- rock-salt TiC (Fm-3m), at 6 GPa: LDA (remark: without LO-TO splitting) highest optical phonon frequency at Γ 574 cm-1
- silver aluminate (P6₃/mmc): PBE volume 11.5 Å^3/atom [expt.: volume = 11.09 Å³/atom (diffraction)]
- CSi₅ (I-4m2): PET-OMAD-S (machine-learned potential) single-crystal elastic constant C44 77.56 GPa, ν (Hill average) 0.266, empirical-model Hv 9.437 GPa, speed of sound (longitudinal, polycrystalline) 8.713 km/s, polycrystalline transverse sound velocity 4.920 km/s, Debye temperature (elastic) 642.1 K
- HfNb2C (P63/mmc): PBE mean density of states in a window of roughly ±0.2 eV centred on EF 1.000 states/eV per atom